First-principles data

| Crystal | Space group | experiment | Functional | Remark | E_f [eV per atom] |
|---|---|---|---|---|---|
| W3Rh5 | Amm2 | - | r2SCAN+SOC | - | -0.2 |
| Ti2Cd | I4/mmm | - | LDA+SOC | doubtful: it includes the strain energy of another functional's geometry | -0.1 |
| Ba2TiS2Te2 | I4/mmm | - | SevenNet-l3i5 (machine-learned potential) | - | -1.6 |
| InAl5As6 | C222 | - | r²SCAN | - | -0.6 |
| Au4Sc | I4/m | formation enthalpy -286.5 kJ/mol, or -0.5939 eV/atom (high-temperature direct synthesis calorimetry) | r2SCAN+SOC | - | -0.6 |
| TaTiW2 | Fm-3m | - | SevenNet-0 (machine-learned potential) | - | -0.2 |
| InAl3P2Bi2 | Cmm2 | - | LDA | doubtful: it includes the strain energy of another functional's geometry | -0.1 |
| Cs2Au2ZnHgTe4 | C222 | - | WC | doubtful: it includes the strain energy of another functional's geometry | -0.5 |
| HfTe2Se | P2_1/m | - | LDA | doubtful: it includes the strain energy of another functional's geometry | -0.8 |
| Zn2Ga3InO8 | R-3m | - | SevenNet-0 (machine-learned potential) | - | -1.7 |
| W2CuAl5 | P4/mmm | - | PBEsol | - | -0.1 |
| Ti7Al | P4/mmm | - | PET-OMat-S (machine-learned potential) | - | -0.1 |